Task: estimate the PET-OMAD-S (machine-learned potential) result for ordered Rb0.75K0.25Cl (space group Pm-3m).
Answer: ΔHf -1.97 eV per atom

Q: What does PET-MAD-S 1.6 (machine-learned potential) give for Ti2AgAl (space group P3m1)?
A: The ΔHf is -0.05 eV per atom.

Q: What does PBEsol give for Zr3YB8 (space group P6/mmm)?
A: The ΔHf is -0.96 eV per atom.

Task: estimate the PBEsol result for CdBeSSe (space group P3m1).
Answer: ΔHf -0.59 eV per atom

In experiments on ZrB2 (P6/mmm), the formation enthalpy is -320.6 kJ/mol (298 K).
Q: What does SCAN give for AlB2-type zirconium diboride?
A: The ΔHf is -1.05 eV per atom.

Q: What does SevenNet-l3i5 (machine-learned potential) give for VZrC (space group R3m)?
A: The ΔHf is -0.48 eV per atom.

Task: estimate the PBEsol result for Mo2AsB (space group P-6m2).
Answer: ΔHf -0.21 eV per atom

Q: What does r2SCAN give for NbTaTi2C4 (space group P4/mmm)?
A: The ΔHf is -0.93 eV per atom.

Task: estimate the LDA result for ZrSiC2 (space group R3m).
Answer: ΔHf 0.04 eV per atom

Task: estimate the PBEsol result for LaSc3As4 (space group Pm-3m).
Answer: ΔHf -1.31 eV per atom

Q: What does PBEsol give for LiCu2P2 (space group I4/mmm)?
A: The ΔHf is -0.36 eV per atom.

Task: estimate the PET-OMAD-S (machine-learned potential) result for AlTiN2 (space group P4/mmm).
Answer: ΔHf -1.52 eV per atom

In the lab, Cu3AsS4 (Pmn21) shows a formation enthalpy of -0.2231 eV/atom (powder, 298 K, EMF).
Task: estimate the r2SCAN result for Cu3AsS4 (space group I-42m).
Answer: ΔHf -0.31 eV per atom

Q: What does LDA give for BeLiAs (space group P4/nmm)?
A: The ΔHf is -0.52 eV per atom.

Task: estimate the PBEsol result for GaYN2 (space group P3m1).
Answer: ΔHf -0.93 eV per atom

Task: estimate the PBEsol result for NaAg2Sb (space group Fm-3m).
Answer: ΔHf -0.10 eV per atom